DFT results

Q: What does r2SCAN give for O₁₂Si₃Sr₃Y₂ (space group Ia-3d)?
A: The average volume per atom is 13.3 Å^3/atom.

Q: What does HSEsol give for CaCu₄P₂ (space group R-3m)?
A: The average volume per atom is 14.5 Å^3/atom.

Task: estimate the r2SCAN result for beta-Cu₂O₇P₂.
Answer: average volume per atom 11.0 Å^3/atom
Measurements on it find a volume of 10.91 Å³/atom (diffraction).

Q: What does PBE give for HoIr₂Si (space group I4₁/amd)?
A: The average volume per atom is 17.9 Å^3/atom.

Q: What does r2SCAN+rVV10 give for ideal β-cristobalite BeF₂?
A: The average volume per atom is 15.0 Å^3/atom.
In experiments on BeF2 (P6222), the volume is 12.43 Å³/atom (diffraction).

Q: What does r2SCAN+rVV10 give for NaO₂Y (space group P3m1)?
A: The average volume per atom is 13.7 Å^3/atom.
Experimentally, NaO2Y (C2/c) has a volume of 13.62 Å³/atom (diffraction).

Task: estimate the r2SCAN result for Ba₂Fe₂O₅ (space group Amm2).
Answer: average volume per atom 14.7 Å^3/atom

Q: What does r2SCAN give for Co₄Fe₃Ga (space group P4/mmm)?
A: The average volume per atom is 11.5 Å^3/atom.